Crystal & Symmetry & Case & Functional & Remark & Result & experimental value \\
\hline
stannite copper zinc tin sulphide & - & - & PBEsol & - & bulk modulus 80 GPa & Cu2ZnSnS4 (ordered kesterite, I-4): bulk modulus 74 GPa (300 K, high-pressure powder XRD) \\
ordered HfTe$_{1.5}$Se$_{0.5}$ & Pm & - & r²SCAN+D3(BJ) & - & E$_{f}$ -1.1 eV per atom & - \\
AgCu$_{2}$Ga$_{2}$ & P4/mbm & Zn substituting for Cu, 1 out of 12 & r2SCAN & - & electronic DOS in a window of about ±0.4 eV centered on the Fermi energy 0.205 states/eV per atom & - \\
NiZnAl$_{4}$(110) & I4$_{1}$/amd & 6.1 Å thick film & PBEsol & - & E$_{surf}$ 1.4 J m-2 & - \\
CaPb$_{2}$Te$_{3}$ & Immm & - & HSE06 & - & lattice parameter a 4.581 Å; unit-cell edge length b 6.476 Å; c 13.78 Å; ρ$_{calc}$ 6.802 g/cm3; mean nearest-neighbor separation 3.223 Å; minimum distance between any two atoms 3.208 Å & - \\
Mg$_{3}$Ni$_{2}$In$_{2}$ & R$\bar{3}$m & - & r²SCAN+rVV10 & - & electronic DOS in a window of about ±0.2 eV centered on the Fermi energy 0.316 states/eV per atom & - \\
MgInSnBi & - & thin film exposing the (110) face, ~7 Å thick, indexed on the ordered crystal's axes & HSE06 & doubtful: this k-mesh is coarse for a metal & WF 4.1 eV & - \\
Cs2PbCl2At2 & I4/mmm & neutral H interstitial, 35-atom cell & r²SCAN+rVV10 & - & calculated largest gap near E$_{F}$ 2.500 eV; calculated energy separation between the highest filled and lowest empty states 2.500 eV & - \\
Ca$_{2}$Pt$_{4}$ZnSi$_{3}$ & P$\bar{4}$m2 & Ag substituting for Pt (site 2 of 3), 1 out of 16 & r2SCAN & - & lattice parameter a 4.218 Å; c 9.961 Å; average of the 4 shortest interatomic distances from the doping site 2.561 Å; relative change in mean atomic volume 0.658 % & - \\
TiAu$_{2}$Zn$_{2}$(001) & Cmcm & 4.3 Å thick film & r²SCAN+SOC & - & WF 4.5 eV & - \\
YbNiAl & P-62m & (10-10) surface, 17.1 Å film & HSE06 & - & calculated bandgap 0.0 eV & - \\
La$_{4}$Te$_{7}$ & Cmm2 & neutral Te vacancy defect (6-fold site), 33-atom supercell & HSE06 & - & electronic DOS in a window of about ±0.4 eV centered on the Fermi energy 0.149 states/eV per atom & - \\
Hf$_{5}$Zn & Cmmm & Mo substituting for Hf (site 1 of 3), 1 out of 30 & PBEsol & - & substitution energy 0.2 eV & - \\
CrFeIr2 & Pmm2 & - & r2SCAN & - & lattice parameter a 2.654 Å; unit-cell edge length b 4.130 Å; c 4.548 Å & - \\
ordered InP$_{0.75}$Sb$_{0.25}$ & P1 & Pb substituting for In (site 1 of 8), 1 out of 16 & HSE06 & doubtful: it includes the strain energy of another functional's geometry & substitution energy 1.4 eV & - \\
CuHgSI(010) & Pna2$_{1}$ & 12.5 Å thick film & HSE06 & - & valence band maximum below the vacuum level 6.0 eV & - \\
Ti$_{4}$Pd$_{4}$Au$_{3}$(101) & I4/mmm & 9.9 Å thick film & r²SCAN+SOC & doubtful: it includes the strain energy of another functional's geometry & E$_{surf}$ 2.2 J m-2 & - \\
FeIr3Ga2 & P4/mmm & (101) surface, 8.5 Å film & PBEsol & - & E$_{surf}$ 2.5 J m-2 & - \\
V$_{3}$WIr$_{4}$ & Imm2 & - & HSE06 & - & mean atomic volume 14 Å^3/atom & - \\
Ta$_{2}$Mo$_{5}$(0001) & R$\bar{3}$m & 6.4 Å thick film & r2SCAN & - & calculated bandgap 0.0 eV & - \\
AgCuCdSiTe$_{4}$ & I$\bar{4}$ & - & HSE06 & - & calculated largest gap near E$_{F}$ 1.177 eV; calculated energy separation between the highest filled and lowest empty states 1.177 eV & - \\
SnSe5 & C2/m & sheet, 1 layer & HSE06+BSE & - & binding energy E$_{b}$ of the lowest-energy direct exciton 0.393 eV & - \\
ordered PbS$_{0.625}$Se$_{0.375}$ & P$\bar{1}$ & neutral Se self-interstitial, 32-atom supercell, elemental reference states & PBEsol & - & E$_{f}$ 1.7 eV & - \\
Nb$_{3}$Au & Pm$\bar{3}$n & Ge substituting for Au, 1 out of 8 & HSE06 & - & substitution energy -1.6 eV & - \\
Hf$_{2}$VZn(110) & P4/mmm & 11.6 Å thick film & HSE06 & - & WF 4.4 eV & - \\
CoPTe & Pca21 & (010) surface, 17.4 Å film & LAK & - & conduction band minimum below the vacuum level 4.4 eV & - \\
BeB$_{2}$C$_{2}$ & Pmmn & Hg substituting for B (site 3 of 3), 1 out of 16 & DD-r²SCANH & - & calculated largest gap near E$_{F}$ 0.500 eV; total magnetic moment per cell 1 μ_B; maximum site-projected spin moment 0.191 μ_B & - \\
ordered Sn$_{0.5}$Ge$_{0.5}$S$_{0.75}$Se$_{1.25}$ & - & Ga substituting for Ge (next to 2 S and 4 Se) in a sheet, 1 out of 4 & PBEsol & doubtful & WF 6.1 eV & - \\
NiAu$_{3}$ & P4/mmm & neutral C interstitial, 32-atom supercell & r2SCAN & - & maximum displacement of a host atom from its unrelaxed position 0.481 Å & - \\
Ti3Ta2NbRu6 & I4mm & neutral Ru-on-Ti antisite (site 3 of 3), 24-atom cell & optPBE-vdW & - & electronic DOS in a window of about ±0.4 eV centered on the Fermi energy 0.693 states/eV per atom & - \\
ordered Al$_{0.5}$Ga$_{0.5}$N & P3m1 & neutral N vacancy defect (next to 1 Al and 3 Ga), 32-atom supercell, elemental reference states & PBEsol & - & E$_{f}$ 4.0 eV & - \\
wolframite-type nickel(II) molybdate & - & Mn substituting for Ni, 1 out of 4 & r²SCAN+rVV10 & not the ground state & total magnetic moment per cell 11 μ_B; maximum site-projected spin moment 4.082 μ_B & - \\